| Compound | Symmetry | Case | Method | Result | observed |
|---|---|---|---|---|---|
| zinc monoxide (ZnO) | - | -2.25% isotropic strain within the (10$\bar{1}$0) plane | r2SCAN meta-GGA | lowest optical phonon at the zone centre (negative if imaginary) 88.16 cm⁻¹; mean lattice thermal conductivity at 300 K 47.02 W/(m K); lattice thermal conductivity across the c axis at 300 K 44.88 W/(m K); lattice thermal conductivity along the c axis at 300 K 51.30 W/(m K); mean lattice thermal conductivity at 300 K with a single isotope of each element 52.27 W/(m K) | unstrained ZnO (P63mc): thermal conductivity 54 W/(m K) (300 K, handbook value), thermal conductivity 54 W/(m K) (single crystal, along c, 300 K); unstrained ZnO (wurtzite, P63mc): thermal conductivity 60 W/(m K) (in the basal plane) |
| AlB2-type VB2 | P6/mmm | -1.5% uniaxial strain along [0001] | N12 | lowest optical phonon at the zone centre (negative if imaginary) 505.7 cm⁻¹ | - |
| Al$_2$PdCuTi$_2$ | C2/m, #12 | - | r2SCAN meta-GGA | lowest optical phonon at the zone centre (negative if imaginary) 94.34 cm⁻¹ | - |
| Al$_5$Sb$_3$Se$_3$ | Pmm2, #25 | - | DFT (PBEsol) | lowest optical phonon at the zone centre (negative if imaginary) 40.46 cm⁻¹ | - |
| PbSnNb$_{10}$ | C2/m, #12 | under uniaxial strain of -0.75% in the [100] direction | r2SCAN meta-GGA | lowest optical phonon at the zone centre (negative if imaginary) 63.19 cm⁻¹ | - |
| ZnAg$_3$La$_4$ | P4/mmm, #123 | pressure: 8 GPa | PET-OMat-S (machine-learned potential) | lowest optical phonon at the zone centre (negative if imaginary) 44.71 cm⁻¹ | - |
| CoRhCaP$_2$ | I$\bar{4}$m2, #119 | - | r2SCAN meta-GGA | lowest optical phonon at the zone centre (negative if imaginary) 146.6 cm⁻¹ | - |
| AlLaSe$_2$ | Pmn2$_1$, #31 | - | r2SCAN meta-GGA | lowest optical phonon at the zone centre (negative if imaginary) 57.31 cm⁻¹ | - |
| AgBa$_2$ | I4/mmm, #139 | - | r2SCAN meta-GGA | lowest optical phonon at the zone centre (negative if imaginary) 49.48 cm⁻¹ | - |
| nine-layer rhombohedral barium ruthenium trioxide | - | - | r2SCAN meta-GGA | lowest optical phonon at the zone centre (negative if imaginary) 70.22 cm⁻¹ | - |
| SnGaZn$_2$Ba | I4mm, #107 | - | DFT (PBEsol) | lowest optical phonon at the zone centre (negative if imaginary) 36.56 cm⁻¹; resistivity from phonons at 300 K (in the basal plane) 23.39 μΩ cm; resistivity from phonons at 300 K (along c) 27.18 μΩ cm; electron-phonon coupling constant λ 0.483; electrons' mean free path at 300 K 7.879 nm | - |
| MnCu$_2$SiSe$_4$ | I$\bar{4}$2m, #121 | - | PET-OMat-S+D3(BJ) (machine-learned potential) | lowest optical phonon at the zone centre (negative if imaginary) 51.55 cm⁻¹ | - |
| In$_3$CuBa | I$\bar{4}$m2, #119 | - | HSE06 hybrid DFT | lowest optical phonon at the zone centre (negative if imaginary) 24.14 cm⁻¹ | - |
| IrCsTe$_2$ | R$\bar{3}$m, #166 | under uniaxial strain of +0.75% in the [0001] direction | DFT (PBEsol) | lowest optical phonon at the zone centre (negative if imaginary) 50.79 cm⁻¹ | - |
| PdAgNiSn2 | P3m1 | - | r2SCAN meta-GGA | lowest optical phonon at the zone centre (negative if imaginary) 87.07 cm⁻¹ | - |
| TiTaZnC | R3m | - | PET-MAD-S 1.6 (machine-learned potential) | lowest optical phonon at the zone centre (negative if imaginary) 108.9 cm⁻¹ | - |